First-principles data

[MACE-MPA-0 (machine-learned potential)] Cd1 O4 Ru1 Sr1 [I4mm, tetragonal] (remark: without LO-TO splitting): maximum zone-center phonon frequency (no LO-TO splitting) = 684 cm⁻¹
[TPSS] SrLiSn [P63/mmc], +0.5% biaxial strain in the (0001) plane: calculated bandgap = 0.0 eV
[PBE+D3(BJ)] S4 Sn1 V1 [P2/m, monoclinic]: V/N = 19 Å^3/atom
[r²SCAN+D3(BJ)] Br4 Si1 [P21/c, monoclinic], ε_biax = +1.5% in the (100) plane, all other strains zero: m_h* (harmonic average over directions) = 2.304 m0, elastic strain energy = 0.533 meV per atom, mean in-plane stress (negative in compression) = 0.227 GPa
[HSE06] ordered Hf0.5Zr0.5Se2 [C2/m, monoclinic] (remark: doubtful: the step to a band edge, which was taken from another method's bands, may not hold here): calculated direct gap E_g,dir = 0.783 eV
[PET-OMAD-S (machine-learned potential)] Mo1 Nb1 W2 [C2/m, monoclinic], ordered C2/m structure with 44% unlike-atom pairs: formation energy from the elements = 0.0 eV atom⁻¹
[PBE] Hf1 Mo1 S4 [Pm, monoclinic], (001) plane strained biaxially by +2%: density of states within about 0.2 eV of the Fermi energy = 0.562 states/eV per atom
[PET-OMat-S (machine-learned potential)] C1 Ge8 Sn3 [Pm, monoclinic]: Voigt–Reuss–Hill shear modulus = 31.64 GPa, aggregate Young's modulus Y (VRH) = 79.32 GPa, isotropic Poisson ratio (VRH) = 0.254, empirically predicted hardness H_V = 4.778 GPa, polycrystalline longitudinal sound velocity = 4.224 km s⁻¹, transverse acoustic velocity v_T in polycrystalline form = 2.427 km s⁻¹
[r2SCAN] B2 Fe1 Ni1 [Amm2, orthorhombic]: net magnetization = 0.3 Bohr magnetons per atom
[MACE-MPA-0 (machine-learned potential)] Cd1 P2 Sn1 [I-42d, tetragonal], with the lattice vectors of ZnSnP2 (remark: without LO-TO splitting): maximum zone-center phonon frequency (no LO-TO splitting) = 369 cm⁻¹
[rev-vdW-DF2] Nb1 Te4 W1 [P-6m2, hexagonal], under uniaxial strain of +0.5% in the [1-100] direction: density of states within about 0.2 eV of the Fermi energy = 0.583 states/eV per atom, elastic strain energy = 0.154 meV per atom, uniaxial stress σ (positive in tension) = 0.504 GPa
[PBEsol] C2 Hf1 O8 Sn1 [I-4m2, tetragonal], at 1.5 GPa: calculated direct gap E_g,dir = 3.233 eV
[WC] VPtSi [F-43m]: net magnetization = 0.3 Bohr magnetons per atom
[PBE] Ho1 Mo2 Ni10 [Immm, orthorhombic]: formation energy from the elements = -0.2 eV atom⁻¹
[PBE+D3(BJ)] Nb1 S2 [R3m, rhombohedral], at 8 GPa: density of states within about 0.2 eV of the Fermi energy = 0.791 states/eV per atom, ⟨v_F⟩ = 2.816 10⁵ m/s, ΔH relative to the trigonal prismatic 2H polytype = -15.87 meV per atom
[PET-MAD-S 1.6 (machine-learned potential)] Al1 As5 Ga2 In2 [R3m, rhombohedral], +3.6% shear, axes [11-20] and [1-100]: elastic strain energy = 3.631 meV per atom, τ_shear = 1.287 GPa
[PBE] Ge1 O6 Si2 [C222, orthorhombic]: first-shell Ge bond distance (max.) = 1.744 angstrom
[PBE+U] Au1 Eu1 In1 [Pnma, orthorhombic]: V/N = 26 Å^3/atom; vs expt.: volume 25.03 Å³/atom (diffraction)
[PBEsol] ordered Mg0.75Zn0.25O [R-3m, rhombohedral], under uniaxial strain of +1% in the [0001] direction: calculated bandgap = 3.2 eV
[optB86b-vdW] Bi2 Te3 [R-3m, rhombohedral], (0001) plane strained biaxially by -1.5%: calculated direct gap E_g,dir = 0.304 eV; vs expt.: unstrained Bi2 Te3 (R-3m): smallest direct gap 0.18 eV
[r2SCAN] WNbCo6 [P4/mmm], +3.6% biaxial strain in the (001) plane, other dimensions held (remark: doubtful: the k-mesh, or the interpolation on it, may be too coarse): density of states within about 0.2 eV of the Fermi energy = 0.952 states/eV per atom
[PBEsol] CuGaCl4 [Cmmm], at 4 GPa: first-shell Cu bond distance (max.) = 2.351 angstrom, relative change in volume ΔV/V_0 = -8.476 %
[PET-OMat-S+D3(BJ) (machine-learned potential)] cubic SrSnO3, under uniaxial strain of +2% in the [111] direction: V/N = 14 Å^3/atom; vs expt.: unstrained SrSnO3 (Pnma): volume 13.13 Å³/atom (diffraction)
[PBE] TiGeO4 [Pmn21], on the lattice of SnGeO4: electron effective mass m* = 0.44 m0
[HSE06@PBE] B1 ZnO, (001) plane strained biaxially by -0.8%: calculated direct gap E_g,dir = 3.808 eV; vs expt.: unstrained ZnO (P63mc): band gap 3.44 eV (0 K, direct)
[PBE+D3(BJ)] Mo1 Nb1 S3 Se1 [P3m1, trigonal], at 0.5 GPa: density of states within about 0.2 eV of the Fermi energy = 0.461 states/eV per atom
[r2SCAN] Mo3 N6 Nb1 Ti2 [P3m1, trigonal], at 5 GPa: density of states within about 0.4 eV of the Fermi energy = 0.489 states/eV per atom
[PBE] rhombohedral Sb [R-3m], -1% biaxial strain in the (0001) plane: V/N = 32 Å^3/atom; vs expt.: unstrained Sb (R-3m): volume 30.21 Å³/atom (299 K, diffraction)
[PBE+U] K3Cr2O2F7 [C2/c]: V/N = 16 Å^3/atom
[WC] YAgSTe [Pmm2], +2% biaxial strain in the (001) plane, other dimensions held: calculated bandgap = 0.1 eV
[PBE+U] Cs1 Mn1 Mo2 O8 [P-1, triclinic]: net magnetization = 0.0 Bohr magnetons per atom
[LDA] Cl1 Hg1 I1 [P-4m2, tetragonal] (remark: doubtful: it relaxed to a cell whose proportions differ from the given one's by over 8%): formation energy from the elements = -0.7 eV atom⁻¹